Simulation summary

r2SCAN0 run on cubic PbCsCl3 (#221) finished: a = 5.670 Å [measured: a = 5.605 Å (diffraction)]
PBE0 run on CdTmCsTe3 (#63) finished: a = 4.493 Å, lattice parameter b = 17.218 Å, lattice parameter c = 11.759 Å [measured: a = 4.457, b = 16.824, c = 11.696 Å (293 K, diffraction, on the paper's own axes)]
r2SCAN+rVV10 run on NbFeSb (F-43m) finished: a = 5.908 Å [measured: a = 5.95 Å (half-Heusler)]
HSE06 run on garnet-type Al2Co3Si3O12 finished: a = 11.450 Å [measured: a = 11.459 Å (diffraction)]